Compound & Symmetry & System & Functional & Remark & Result & experiment \\
\hline
Li3CaCuTe3 & P21/m & - & HSE06 & - & calculated electronic band gap 2.6 eV & - \\
Fe3GaO6 & C2/c & - & HSE06 & - & calculated electronic band gap 2.7 eV & - \\
Pt3AgO & Pmmm & - & r2SCAN & - & total magnetic moment per atom 0.0 Bohr magnetons per atom & - \\
Zn3GeO5 & P21/c & - & r2SCAN & - & total magnetic moment per atom 0.0 Bohr magnetons per atom & - \\
GeO2 & I4/m & - & r2SCAN & - & volume per atom 11 Å^3/atom & GeO2 (P42/mnm): volume = 9.23 Å³/atom (diffraction) \\
Co3O2(TeO3) & P1 & - & r2SCAN+U+rVV10 & - & formation energy per atom -1.2 eV atom⁻¹ & - \\
BeSiN2 & R-3m & (10-11) surface & r2SCAN & perhaps lowered by a distortion & surface energy γ 2.9 J m-2 & - \\
SnNb2O7 & Pnma & - & r2SCAN+rVV10 & - & calculated electronic band gap 3.2 eV & - \\
yttrium cyanamide (Y2(CN2)3) & C2/m & - & r2SCAN & - & total magnetic moment per atom 0.0 Bohr magnetons per atom & - \\
TiTcO4 & P1 & - & r2SCAN+U & - & bulk modulus B 241 GPa & - \\
Zn2SiSe4 & I-4 & - & HSE06 & - & volume per atom 24 Å^3/atom & - \\
BaY2Te4 & Cm & - & r2SCAN+rVV10 & - & rigidity modulus 17 GPa; Young's modulus E 44 GPa & - \\
ScHfMnCo3 & R3m & (11-20) surface plane & r2SCAN+rVV10 & - & surface energy γ 2.6 J m-2 & - \\
IrZn2Sb & Pmn21 & - & r2SCAN+rVV10 & - & volume per atom 17 Å^3/atom & - \\
SrScO & P4/nmm & - & r2SCAN & - & formation energy per atom -2.0 eV atom⁻¹ & - \\
NaMn3CrTe5 & Ama2 & - & r2SCAN & - & rigidity modulus 23 GPa; Young's modulus E 59 GPa & - \\